First-principles data

| crystal | space group | case | expt. | functional | remark | result |
|---|---|---|---|---|---|---|
| Ti2In2N | P-3m1, #164 | - | - | r²SCAN+rVV10 | - | average volume per atom 16.2 Å³/atom |
| MoSbOF9 | P-1 | no spin | - | r²SCAN+rVV10 | - | ρ_calc 3.97 g cm⁻³; atomisation energy per atom 4.18 eV/atom |
| LaNi2Ga5(103) surface | Immm, #71 | - | - | PET-MAD, on structures that it relaxed and DFT didn't | on (103), S next to Ga and La, H to La and Ni | MLIP energy of adjacent coadsorbed H2S fragments (MLIP-relaxed structures) -1.55 eV |
| Hf7MoO16 | Fm-3m | - | - | r²SCAN0 | - | enthalpy of formation -3.59 eV/atom |
| CaLa2HfO6 | R-3 | - | - | HSE06 hybrid DFT | - | enthalpy of formation -3.47 eV/atom |
| Cu2CoTeO6 | I2_12_12_1, #24 | - | - | r²SCAN+U | - | enthalpy of formation -1.08 eV/atom |
| Ag8Cu8Hg8CrGe7S32 | I-4, #82 | - | - | HSE06 hybrid DFT | - | calculated band gap 1.18 eV |
| Zr5Co4Ni | Cmcm, #63 | - | - | r2SCAN meta-GGA | - | net transport spin polarization along the majority-spin direction 0.00 %; minimum directional plasma frequency 1.84 eV; intraband plasma frequency maximised over crystal directions 2.37 eV; resistivity–mean free path product 24.3 10⁻¹⁶ Ω m²; minimum ρλ over the transport axes 19.5 10⁻¹⁶ Ω m²; worst-axis ρλ product 28.3 10⁻¹⁶ Ω m² |
| Sc3InO | Pm-3m | - | - | r²SCAN+rVV10 | - | K0 109 GPa |
| DyBiSe3 | Pnma | - | - | r²SCAN+rVV10 | - | K0 52 GPa |
| BaAgInSn2(112) surface | I4mm, #107 | - | - | r²SCAN+rVV10 | - | surface energy σ 0.67 J/m² |
| ZrNb7Ga24 | P4/mmm, #123 | - | - | r2SCAN meta-GGA | - | calculated band gap 0.00 eV |
| lanthanum vanadate | P2_1/c, #14 | - | band gap = 3.5 eV (monoclinic monazite, powder) | DD-RSH-CAM with spin-orbit coupling | - | calculated band gap 6.68 eV |
| Heusler Cu2MnIn | - | - | - | r2SCAN meta-GGA | - | minimum anti-site pair energy 0.67 eV |
| cubic lanthanum oxide | - | - | density = 5.898 g/cm³ (cubic); La2O3 (P-3m1): cohesive energy = 7.0141 eV per atom (0 K) | r²SCAN+rVV10 | - | ρ_calc 5.93 g cm⁻³; atomisation energy per atom 7.12 eV/atom |
| alpha-ZrSi | Pnma | - | volume = 17.41 Å³/atom (diffraction) | r²SCAN+rVV10 | - | average volume per atom 17.6 Å³/atom |
| hexagonal tungsten disilicide | - | ISPIN = 1 | WSi2 (I4/mmm): formation enthalpy = -22.2 kcal/mol, or -0.321 eV/atom (298 K) | r²SCAN+rVV10 | - | enthalpy of formation -0.26 eV/atom |
| Pd6Pt3Ga | P2_1/m, #11 | - | - | r2SCAN meta-GGA | - | ρ_calc 14.43 g cm⁻³; energy above the convex hull of competing phases 14 meV/atom; atomisation energy per atom 4.66 eV/atom; total DOS at the Fermi energy 1.10 per eV per atom |
| hcp aluminum(0001) surface | P6_3/mmc, #194 | - | Al (phase not stated): work function = 4.3 eV (typical, very clean surface) | r2SCAN meta-GGA | - | electron work function 4.05 eV |
| NdPd2Ge(101) surface | Pnma, #62 | - | - | r2SCAN meta-GGA | - | surface energy σ 1.19 J/m² |
| Zr2Nb2C3(31-1) surface | C2/m, #12 | - | - | RPA, on RPBE's structures | - | CO adsorption energy (RPA) -1.87 eV |
| Ti2AlSi3(111) surface | Amm2, #38 | - | - | r²SCAN+rVV10 | - | surface energy σ 2.06 J/m² |
| ScNbN2 | P6_3/mmc, #194 | - | - | r2SCAN meta-GGA | - | ρ_calc 6.38 g cm⁻³; energy above the convex hull of competing phases -107 meV/atom; atomisation energy per atom 6.88 eV/atom |
| La5In3Br | P6_3/mcm, #193 | - | - | r²SCAN+rVV10 | - | ρ_calc 6.51 g cm⁻³; energy above the convex hull of competing phases -1 meV/atom; atomisation energy per atom 4.24 eV/atom; total DOS at the Fermi energy 0.75 per eV per atom |